How well do first-principles methods describe RbAsF6 (R-3)?

### Lattice constant a
| source | value | notes |
|---|---|---|
| r2SCAN meta-GGA | 7.461 Å | calculated |
| DFT (PBE) | 7.754 Å | calculated |
| DFT (PBEsol) | 7.553 Å | calculated |
| lab | 7.497 Å | single crystal, single-crystal X-ray diffraction |

### Lattice constant c
| source | value | notes |
|---|---|---|
| DFT (PBEsol) | 7.501 Å | calculated |
| r2SCAN meta-GGA | 7.483 Å | calculated |
| DFT (PBE) | 7.719 Å | calculated |
| lab | 7.589 Å | single crystal, single-crystal X-ray diffraction |